| Compound | Space group | System | Functional | Remark | Result | expt. |
|---|---|---|---|---|---|---|
| NaAlAsH | P6₃mc, hexagonal | same cell size and shape as NaAlPH | r2SCAN+D3(BJ) | - | calculated smallest direct gap 3.402 eV | - |
| MgPbSeS | I4₁md, tetragonal | - | DFT-LDA | doubtful: it includes the strain energy of another functional's geometry | E_form -0.9 eV per atom | - |
| HfCuZn₄ | P6/mmm, hexagonal | - | hybrid DFT (HSE06) | - | calculated electronic band gap 0.0 eV | - |
| Sr₂MgN₆C₆O₆ | R3̄, rhombohedral | - | MACE-MPA-0 (machine-learned potential) | - | mean atomic volume 11 Å^3/atom | - |
| SbO₂ | C2/m, monoclinic | - | r2SCAN+D3(BJ) | - | calculated electronic band gap 2.6 eV | SbO2 (Pna21): band gap = 3.26 eV (powder, UV-vis absorption at room temperature) |
| Mg₂InGa | P4/mmm, tetragonal | - | SG4 | doubtful | Fermi-surface average of vF 10.60 10⁵ m/s | - |
| Mo₂Si | I4/mcm, tetragonal | - | optB86b-vdW | doubtful: it includes the strain energy of another functional's geometry | E_form -0.3 eV per atom | - |
| In4GaP3Sb2 | R3m | - | DFT (r2SCAN) | - | calculated electronic band gap 0.0 eV | - |
| MgCdGe₂P₄ | I4̄, tetragonal | - | DFT (PBEsol) | without LO-TO splitting | ω_max(Γ) 380 1/cm | - |
| SrCaN12 | F222 | - | hybrid DFT (HSE06) | - | avg. distance from Ca to its 8 NNs 2.599 Å | - |
| CdInSbSe | R3m, rhombohedral | - | PET-OMAD-S (machine-learned potential) | - | mean atomic volume 32 Å^3/atom | - |
| Ca2AgAu5Ga4 | Immm | - | r2SCAN+SOC | - | calculated electronic band gap 0.0 eV | - |
| Si₂Sb₂Te₅Se | P1, triclinic | - | rVV10 | - | electron effective mass m* 0.11 mₑ | - |
| stannite-type Cu₂CdSiTe₄ | - | under uniaxial strain of -3% in the [100] direction | sX-LDA | - | calculated smallest direct gap 1.247 eV | - |
| ScYS₃ | R3c, rhombohedral | - | BLYP | - | mean atomic volume 24 Å^3/atom | - |
| B2 NiMn | - | - | r2SCAN-L | - | density of states within about 0.2 eV of the Fermi energy 0.716 states/eV per atom; Fermi-surface average of vF 3.313 10⁵ m/s; spin polarization around the Fermi energy -56.51 %; maximum atom-resolved spin moment 3.697 μ_B | - |
| Rb₂ICl | Amm2, orthorhombic | - | HSEsol | - | electron effective mass m* 0.37 mₑ | - |
| ZnAg6Al | P-6m2 | - | DFT (PBEsol) | - | electrical resistivity at 300 K 6 micro-ohm cm | - |
| ZrTi₂Co₆Ge₃ | Immm, orthorhombic | - | DFT (r2SCAN) | - | E_form -0.5 eV per atom | - |
| Li₂RbPSe₄ | I4̄2m, tetragonal | - | r2SCAN+D4 | - | electron effective mass m* 0.57 mₑ | - |
| PbSiO₄ | P222₁, orthorhombic | - | hybrid DFT (HSE06) | - | mean atomic volume 18 Å^3/atom | - |
| Hf₂CrPd | Fm3̄m, cubic | - | hybrid DFT (HSE06) | - | E_form 0.0 eV per atom | - |
| ScIn₂N₃ | P3m1, trigonal | - | DFT (PBEsol) | - | mean atomic volume 15 Å^3/atom | - |
| TiCoAl | I4mm | -0.5% uniaxial strain along [001] | DFT (r2SCAN) | - | mean atomic volume 13 Å^3/atom | - |
| BaAuP | I41md | - | DFT (PBEsol) | without LO-TO splitting | ω_max(Γ) 281 1/cm | - |
| Ga₃Al₂N₄Sb | R3m, rhombohedral | - | DFT (r2SCAN) | - | mean atomic volume 14 Å^3/atom | - |
| KRbHgTe | F4̄3m, cubic | - | SevenNet-0+D3(BJ) (machine-learned potential) | - | bulk modulus B0 19 GPa | - |
| ZnInAlS₄ | I4̄, tetragonal | - | DFT (PBEsol) | - | electron effective mass m* 0.23 mₑ | - |
| HfNbTi₂C₄ | Cmmm, orthorhombic | - | DFT (PBEsol) | - | density of states within about 0.2 eV of the Fermi energy 0.255 states/eV per atom; modulus of rigidity (Hill average) 200.7 GPa; Young's modulus (Voigt–Reuss–Hill average) 484.1 GPa; Poisson's ratio νH in the Hill approximation 0.206; polycrystalline P-wave velocity 8.246 km/s; aggregate shear-wave velocity VS 5.017 km/s | - |
| α-AgGaO₂ | - | under uniaxial strain of +1.5% in the [11̄00] direction | BLYP+D3(BJ) | - | mean atomic volume 13 Å^3/atom | unstrained AgGaO2 (Pna21): volume = 13.59 Å³/atom (293 K, diffraction) |
| BiInS₃ | P2₁/m, monoclinic | - | DFT (PBEsol) | - | calculated smallest direct gap 1.546 eV | BiInS3 (Pnma): band gap = 1.3 eV (film, 500 nm, optical absorption) |
| CsScCdBr6 | P312 | - | GW (G₀W₀@r2SCAN) | - | calculated smallest direct gap 5.750 eV | - |